TlIn3As4 (space group P3m1); PBEsol; calculated band gap: 0.00 eV
zinc-blende aluminum antimonide; PBEsol; calculated band gap: 1.14 eV; vs experiment: band gap 1.58 eV (sphalerite, 300 K, indirect)
potassium sodium niobate (space group R3); PBE0@PBE; calculated band gap: 4.92 eV
ordered MoS0.5Se1.5 (space group P3m1), +1.5% (0001) biaxial strain, out-of-plane dimension fixed; HSE06@PBE; calculated band gap: 1.09 eV
ScIn3B3 (space group R3m), +4.5% (0001) biaxial strain, out-of-plane dimension fixed; PBEsol; calculated band gap: 0.00 eV
InMnH3 (space group R3m); HSEsol; calculated band gap: 0.00 eV
gamma-germanium telluride (space group Pnma); optB88-vdW; calculated band gap: 0.69 eV; vs experiment: GeTe (distorted rock salt, R3m): band gap 0.6 eV
CrNbN2 (space group P4/mmm), spin polarisation off; AM05; calculated band gap: 0.00 eV
Sn2Ge2SeS2Te (space group Pm); rev-vdW-DF2; calculated band gap: 0.44 eV
Cu6SeS5 (space group P3m1), +1.5% [0001]/[1-100] shear strain; PBE; calculated band gap: 0.00 eV
ordered Hf0.25Zr0.75S2 (space group P1); PBEsol; calculated band gap: 0.69 eV
NaSc2NbO6 (space group P4mm); LDA; calculated band gap: 1.79 eV
Mg4ZrGeO8 (space group C2/m); PBE; calculated band gap: 2.56 eV
ordered Ge0.75Si0.25O2 (space group Cmmm); HSE06+D3(BJ); calculated band gap: 4.37 eV
Mg2SiO4 (space group Fd-3m); HSE06@PBE; calculated band gap: 7.06 eV; vs experiment: Mg2SiO4 (forsterite, Pnma): band gap 8.8 eV (298 K, approximate value)
PbGeSeTe (space group R3m); B3LYP; calculated band gap: 1.27 eV
GaGe (space group P63/mmc), in the unit cell of SnGe; AM05 (remark: doubtful: it relaxed to a cell whose proportions differ from the given one's by over 8%); calculated band gap: 0.00 eV
SnBrI (space group P3m1), in the unit cell of PbBrI; HSE06@PBE; calculated band gap: 2.54 eV
CdZnS2 (space group P3m1), +1% biaxial strain in the (0001) plane; GLLB-SC; calculated band gap: 2.74 eV
Cu2In2HfSnO8 (space group Imm2); WC; calculated band gap: 0.00 eV
rubidium fluoride (space group Fm-3m), uniaxial [110] strain of +2%, laterally clamped; PBE; calculated band gap: 5.50 eV; vs experiment: unstrained RbF (Fm-3m): band gap 10.0 eV (approximate value)
HfVSi2 (space group Pmmm); PBE; calculated band gap: 0.00 eV
Sr2ZnMoO6 (space group Fm-3m), (110)-plane biaxial strain: -3%; HSE06@PBE; calculated band gap: 3.89 eV; vs experiment: unstrained Sr2ZnMoO6 (I4/m): band gap 2.7 eV (powder, diffuse reflectance)
antimony triiodide, freestanding sheet; HSE06@PBE; calculated band gap: 2.83 eV